- HBr phase III in Cmc21, +1.2% biaxial strain in the (001) plane: rev-vdW-DF2 volume 22.2 Å³/atom; vs experiment: unstrained HBr (Cmc21): volume 23.36 Å³/atom (diffraction)
- C40 WSi2, -1% strain applied along the [0001] axis: DFT-r2SCAN volume 13.3 Å³/atom; vs experiment: unstrained WSi2 (I4/mmm): volume 13.48 Å³/atom (diffraction)
- WMo in Cmm2: DFT-PBEsol volume 15.5 Å³/atom
- Sn4Co2PdNi in Amm2: DFT-PBEsol volume 16.7 Å³/atom
- In4NP2As in P3m1: DFT-PBEsol volume 23.4 Å³/atom
- Ta2B in I4/mcm, no. 140, +1.5% equibiaxial strain in (001): DFT (LDA) volume 13.4 Å³/atom; vs experiment: unstrained Ta2B (I4/mcm): volume 13.56 Å³/atom (diffraction)
- C6H14P4O4Te2 in P-1, no. 2: rVV10 volume 13.6 Å³/atom
- pyrite-type PdS2 in Pa-3, at 4 GPa: DFT-r2SCAN volume 16.7 Å³/atom; vs experiment: PdS2 (Pbca) at ambient pressure: volume 18.99 Å³/atom (diffraction)
- Cu3Fe2Co in Pm: DFT-PBEsol volume 11.1 Å³/atom
- RhTeBr in P3m1: r2SCAN+rVV10 volume 25.2 Å³/atom
- ScGaNb2O8 in P-1, +4.5% biaxial strain in the (010) plane: CHGNet 0.3.0+D3(BJ) (machine-learned potential) volume 11.8 Å³/atom
- LuNb2Al4 in I4/mmm: optB88-vdW volume 18.3 Å³/atom
- InNi3Sn3 in Cm, no. 8: DFT-PBEsol volume 17.4 Å³/atom
- GaAlSe2 in P-6m2, no. 187: vdW-DF-C09 volume 24.6 Å³/atom
- Sr4ZnCdSi4O2S12 in P-4: MACE-MPA-0 (machine-learned potential) volume 23.5 Å³/atom
- MnFePtNi in P4mm, no. 99, at 6 GPa: DFT-PBEsol (remark: not the ground state) volume 12.4 Å³/atom